| Compound | Symmetry | System | Functional | Remark | Computed direct gap Eg,dir [eV] | lab value |
|---|---|---|---|---|---|---|
| Ge1 Li8 O8 Ti1 | Amm2, #38 | on the lattice of Li8SiGeO8 | DFT (LDA) | - | 4.551 | - |
| Ba2 O6 Ti1 Zr1 | Fm-3m, #225 | - | WC | - | 2.363 | - |
| Ge1 O8 Si2 Ti1 | P3m1, #156 | at 15 GPa | HSEsol | - | 6.330 | - |
| Al6Se7 | P21/m | +2% biaxial strain in the (100) plane | DFT-HSE06 | doubtful: the step to a band edge, which was taken from another method's bands, may not hold here | 0.577 | - |
| matlockite-type SrFCl | - | -1.5% uniaxial strain along [100] | PBE0@PBE | - | 8.072 | - |
| O2 Sn1 | - | 2D sheet | DFT-HSE06 | - | 4.957 | - |
| rhombohedral perovskite KNbO3 | - | +1.6% biaxial strain in the (0001) plane, other dimensions held | HSE06@PBE | - | 5.412 | - |
| ordered Cd0.2Mg0.8O | I-4m2, #119 | +0.8% biaxial strain in the (001) plane | B3LYP | - | 3.765 | - |
| Cd2 Hg1 S5 Zn2 | Cm, #8 | -0.5% uniaxial strain along [010] | DFT-PBE | - | 0.887 | - |
| Al1 Ga2 N3 | I-4m2, #119 | - | DFT-r2SCAN | - | 3.077 | Al1 Ga2 N3 (alloy, P63mc): band gap = 4.09 eV (film, photoluminescence peak) |
| Al1 O3 Y1 | Imma, #74 | - | PBEsol0 | - | 6.703 | - |
| Ge1 O8 Si2 Zr1 | P3m1, #156 | - | DFT-HSE06 | - | 5.852 | - |
| rhombohedral AgBiSe2 | - | +2.4% biaxial strain in the (11-20) plane | DFT (LDA) | doubtful: the gap is so narrow that the bands may be crossed or inverted | 0.731 | - |
| MgZnO2 | P3m1 | - | PBE0@PBE | - | 4.084 | MgZnO2 (alloy, P63mc): band gap = 4.5 eV (film) |
| ordered Ga0.75Al0.25As | Cm, #8 | +1% biaxial strain in the (001) plane | DFT-PBE | - | 0.665 | Ga0.75Al0.25As (alloy, F-43m): band gap = 1.81 eV (film, 300 K, direct, reflectivity) |
| ordered Mo0.5W0.5Te2 | - | 2D sheet | optB86b-vdW | - | 1.122 | - |